DFT results

1. CdHg3S5Zn (Cm): r²SCAN lattice parameter a 7.093 Å, length of lattice vector b 4.094 Å, unit-cell parameter c 17.07 Å
2. Al3BaPt2Sr (Cm): r²SCAN (remark: doubtful: two programs disagree under PBEsol) lattice parameter a 11.88 Å
3. Co7Mn2Nb3 (C2/m): r²SCAN lattice parameter a 8.343 Å, length of lattice vector b 4.817 Å, unit-cell parameter c 8.256 Å
4. Au4Ca5In (P4/mmm), palladium substituting for gold (site 2 of 2), site fraction 1/16: r²SCAN lattice parameter a 3.606 Å, unit-cell parameter c 18.70 Å, mean distance between the dopant and its 8 nearest neighbours 3.098 Å, lattice volume change on a per-atom basis -0.424 %
5. C2InSiZr4 (P-6m2): r²SCAN lattice parameter a 3.347 Å, unit-cell parameter c 14.28 Å
6. BaHfP2 (R-3m): r²SCAN lattice parameter a 3.960 Å, unit-cell parameter c 21.64 Å, crystallographic density Dx 6.405 g/cm³, ⟨dNN⟩ 2.805 Å, shortest interatomic distance 2.681 Å
7. Al3Hf3Ni2Pd (P-62m): r²SCAN lattice parameter a 6.942 Å, unit-cell parameter c 3.473 Å
8. InPt6W (P4/mmm): r²SCAN lattice parameter a 3.966 Å, unit-cell parameter c 8.018 Å
9. BiBO3 (P21/c), Sb substituting for Bi, 1 in 8: HSE06 lattice parameter a 6.623 Å, length of lattice vector b 5.082 Å, unit-cell parameter c 8.414 Å, mean distance between the dopant and its 6 nearest neighbours 2.384 Å, lattice volume change on a per-atom basis 0.279 %
10. AlCa2Sr, (110) slab, film thickness ~8 Å, plane indexed on the ordered lattice: PBEsol lattice parameter a 5.450 Å, length of lattice vector b 9.415 Å, ⟨dNN⟩ 3.358 Å, thickness between the outermost atoms 5.754 Å
11. AuBa2Sb (Fm-3m): HSE06 lattice parameter a 8.276 Å, crystallographic density Dx 6.953 g/cm³, ⟨dNN⟩ 3.584 Å, shortest interatomic distance 3.584 Å
12. wolframite-type ScNbO4 (P2/c), Re substituting for Nb, 1 in 4: HSE06 lattice parameter a 4.790 Å, length of lattice vector b 5.652 Å, unit-cell parameter c 5.117 Å, mean distance between the dopant and its 6 nearest neighbours 1.966 Å, lattice volume change on a per-atom basis -0.167 %
13. Al5As3GaSb3 (Pmm2), tin substituting for antimony (site 1 of 3), site fraction 1/6: r²SCAN lattice parameter a 4.161 Å, length of lattice vector b 4.156 Å, unit-cell parameter c 18.02 Å, mean distance between the dopant and its 4 nearest neighbours 2.647 Å, lattice volume change on a per-atom basis 0.113 %
14. Cu2HfTe3 (P-1), Zn substituting for Cu (next to 1 Cu, 2 Hf and 4 Te), 1 in 8: r²SCAN lattice parameter a 4.082 Å, length of lattice vector b 7.326 Å, unit-cell parameter c 10.44 Å, mean distance between the dopant and its 7 nearest neighbours 2.845 Å, lattice volume change on a per-atom basis 0.802 %
15. indium(III) nitride, hafnium substituting for indium, site fraction 1/18: r²SCAN lattice parameter a 3.550 Å, unit-cell parameter c 5.730 Å, mean distance between the dopant and its 4 nearest neighbours 2.067 Å, lattice volume change on a per-atom basis 0.292 %
16. Au2LaMgZn2 (P-3m1): r²SCAN lattice parameter a 4.488 Å, unit-cell parameter c 7.035 Å, crystallographic density Dx 9.309 g/cm³, ⟨dNN⟩ 2.765 Å, shortest interatomic distance 2.595 Å
17. Hf2ZrSnSe8 (P3m1), Br substituting for Se (site 3 of 8), 1 in 24: r2SCAN+D3(BJ) lattice parameter a 3.775 Å, unit-cell parameter c 24.86 Å, mean distance between the dopant and its 3 nearest neighbours 2.835 Å, lattice volume change on a per-atom basis -0.096 %
18. Fr2LuAgBr6 (Fm-3m): r²SCAN lattice parameter a 11.22 Å
19. HfPd2Cu (Pmmn): r²SCAN lattice parameter a 4.568 Å, length of lattice vector b 5.554 Å, unit-cell parameter c 4.823 Å
20. UPtGa5 (P4/mmm), Al substituting for Ga (12-fold site), 20% Al: PBEsol (remark: not the ground state) lattice parameter a 4.307 Å, unit-cell parameter c 6.678 Å, mean distance between the dopant and its 12 nearest neighbours 2.946 Å, lattice volume change on a per-atom basis -0.140 %
21. HfN5Ti3Zr (R3m), carbon substituting for nitrogen (site 3 of 5), 20% C-doped: r²SCAN lattice parameter a 3.105 Å, unit-cell parameter c 38.02 Å, mean distance between the dopant and its 6 nearest neighbours 2.159 Å, lattice volume change on a per-atom basis 1.353 %
22. Cu2MnPt (P4/mmm), zinc substituting for platinum, site fraction 1/8: r²SCAN lattice parameter a 3.768 Å, unit-cell parameter c 3.728 Å, mean distance between the dopant and its 12 nearest neighbours 2.648 Å, lattice volume change on a per-atom basis -0.253 %
23. CuF6Pb (P-1), gallium substituting for copper, site fraction 1/4: r²SCAN lattice parameter a 5.249 Å, length of lattice vector b 5.215 Å, unit-cell parameter c 5.621 Å, mean distance between the dopant and its 6 nearest neighbours 1.897 Å, lattice volume change on a per-atom basis 2.286 %
24. TlCuHfS3 (Cmcm): r²SCAN lattice parameter a 3.704 Å, length of lattice vector b 14.25 Å, unit-cell parameter c 9.760 Å [lab value: a = 3.694, b = 14.03, c = 9.75 Å (single crystal, single-crystal X-ray diffraction, on the paper's own axes)]